PET-OMat-S (machine-learned potential) gives Mo3Nb2 in C2/m, #12 an energy of formation of -0.1 eV per atom.
HSE06 hybrid DFT predicts that Mg2Sc2MoWO8 in C2/m (-1.5% uniaxial strain along [010]) (remark: not the ground state) has a lattice constant a of 10.64 Å, a lattice constant b of 6.218 Å, a lattice constant c of 5.866 Å, a density of 5.586 g/cm³, a mean distance to the nearest neighbour of 2.010 Å and a shortest distance from O to its first shell of neighbours of 1.964 Å.
PET-OMAD-S (machine-learned potential) predicts that VCsAs2 in Fd-3m, #227 (remark: without LO-TO splitting) has a top optical phonon of 377 cm⁻¹.
r2SCAN meta-GGA gives MgPo in F-43m a lattice constant a of 6.657 Å, a density of 5.253 g/cm³ and a mean distance to the nearest neighbour of 2.882 Å. Measurements on MgPo (NiAs type, P63/mmc) find a density of 6.7 g/cm³ (calculated from lattice parameters).
rVV10 predicts that GeBi4Te7 in P-3m1 (-2% biaxial strain in the (0001) plane) has a theoretical smallest direct gap of 0.509 eV. As measured, unstrained GeBi4Te7 (P-3m1) has a band gap of 0.21 eV (electrical resistivity).
r²SCANh gives Sn2Si3 in C2/m a volume of 25 Å³ per atom.
SevenNet-0 (machine-learned potential) predicts that AuNbTi in P4/nmm, #129 has a bulk modulus of 151 GPa.
HSE06 hybrid DFT gives SnIn3AgAu in Pmm2, #25 (at 4.5 GPa) a lowest optical phonon at the zone centre (negative if imaginary) of 51.92 cm⁻¹.
SevenNet-0 (machine-learned potential) gives Ni2HfSi2 in I4/mmm, #139 (at 10 GPa) a volume of 13 Å³ per atom.
WC gives AuIr2 in I4/mmm, #139 (keeping the Ir2Pt lattice) a density of states within about 0.2 eV of the Fermi level of 1.020 states/eV per atom and a mean Fermi velocity of 4.082 10⁵ m/s.
PBEsol+DMFT predicts that Fe2CrCSn in P4/mmm (+3% uniaxial strain along [001]) has a largest lasting moment of a d shell in the paramagnet of 1.339 μB, a largest instantaneous moment of a d shell of 2.405 μB and a mass enhancement of the quasiparticles of 3.387.
AM05 predicts that PdLaSi in P-6m2, #187 (uniaxial [1-100] strain of -1.2%) has a theoretical band gap of 0.0 eV.
BEEF-vdW predicts that LiAgGa2Te4 in I-42m (remark: doubtful: the gap is so narrow that the bands may be inverted) has a mean electron mass of 0.07 electron masses.
r2SCAN meta-GGA predicts that In6PAs3Sb2 in P3m1, #156 has a volume of 30 Å³ per atom.
HSE06 hybrid DFT gives PbBaBO3Br in P3, #143 (remark: doubtful: it includes the strain energy of another functional's geometry) an energy of mixing from Pb2BO3Br and Ba2BO3Br in the P321 structure of -45.47 meV/atom.
HSE06 hybrid DFT gives AlGa2PTe3 in Cm, #8 (remark: doubtful) a hole mass (harmonic mean over directions) of 0.355 m_e.
DFT (PBEsol) gives moncheite (platinum ditelluride) (uniaxial [11-20] strain of -1%) (remark: doubtful: it relaxed to a cell whose proportions differ from the given one's by over 8%) a volume of 24 Å³ per atom. In experiments on unstrained PtTe2 (P-3m1), the volume is 24.43 Å³/atom (diffraction).
PET-OMat-S+D3(BJ) (machine-learned potential) gives Al3AsSb2 in Pmm2 a shear modulus (Hill average) of 31.26 GPa, a Young's modulus (Hill average) of 79.86 GPa, a Poisson's ratio (Hill average) of 0.278, a Vickers hardness (empirical estimate) of 4.720 GPa, a longitudinal speed of sound in a polycrystal of 4.967 km/s and a transverse speed of sound in a polycrystal of 2.757 km/s.
LAK predicts that NbAu2 in P6/mmm (at 4 GPa) has a volume of 18 Å³ per atom. Measurements on NbAu2 (P6/mmm) at ambient pressure find a volume of 16.69 Å³/atom (diffraction).
HSE06 hybrid DFT gives GaP in P42/mnm (remark: doubtful: it includes the strain energy of another functional's geometry) an energy relative to the zinc blende structure of 84.79 meV/atom.
r2SCAN meta-GGA predicts that MgRbSbI6 in P312, #149 (at 8 GPa) has a lattice constant a of 7.290 Å, a lattice constant c of 6.692 Å, a density of 5.354 g/cm³, a mean distance to the nearest neighbour of 2.845 Å, a shortest distance from Rb to its first shell of neighbours of 3.189 Å and a longest distance from Rb to its first shell of neighbours of 3.189 Å.
r²SCAN+rVV10 predicts that AlGa3N2As2 in P3m1, #156 has a density of states within about 0.2 eV of the Fermi level of 0.101 states/eV per atom.
r2SCAN meta-GGA gives NiRh2CoLa2 in C2/m, #12 (uniaxial [010] strain of +1.6%) a lattice constant a of 8.836 Å, a lattice constant b of 5.590 Å, a lattice constant c of 5.137 Å, a density of 9.578 g/cm³, a mean distance to the nearest neighbour of 2.705 Å and a shortest distance from Co to its first shell of neighbours of 2.569 Å.
DFT-LDA predicts that MnAlGe (manganese aluminum germanide) in I4mm, #107 has a theoretical band gap of 0.4 eV. Experimentally, MnAlGe (P4/nmm) has a band gap of 0 eV (metallic, no gap).
HSE06 hybrid DFT predicts that rock-salt PbTe in Fm-3m has a theoretical band gap of 1.2 eV. Measurements on PbTe (Fm-3m) find a band gap of 0.31 eV (rock salt, 300 K).
r2SCAN meta-GGA gives CdB2O4 in Cccm (+1.6% uniaxial strain along [100], other dimensions held) a static permittivity of 11.
DFT (PBEsol) gives Au2InSb in Pm, #6 (uniaxial [010] strain of -1.5%) (remark: without LO-TO splitting) a top optical phonon of 142 cm⁻¹.
DFT-LDA gives InAu6 in P4/mmm, #123 (keeping the Au6Ag lattice) a theoretical band gap of 0.0 eV.
r2SCAN meta-GGA gives Al2ScLa in Fm-3m, #225 an energy of formation of -0.4 eV per atom.
r2SCAN meta-GGA gives Pb2Sn2SSe3 in R3m, #160 an energy of formation of -0.5 eV per atom.
DFT-LDA predicts that AlInAgMg in Cm, #8 has a volume of 20 Å³ per atom.
r2SCAN meta-GGA gives sphalerite-type cadmium(II) telluride (under biaxial strain of -2% in the (111) plane) a lattice constant a of 6.508 Å, a density of 5.790 g/cm³, a mean distance to the nearest neighbour of 2.815 Å, a shortest distance from Te to its first shell of neighbours of 2.815 Å, a longest distance from Te to its first shell of neighbours of 2.829 Å and a strain normal to the (111) plane of 1.636 %. When unstrained CdTe (F-43m) is measured, a = 6.477 Å and the density is 5.85 g/cm³ (polycrystal, hot-pressed).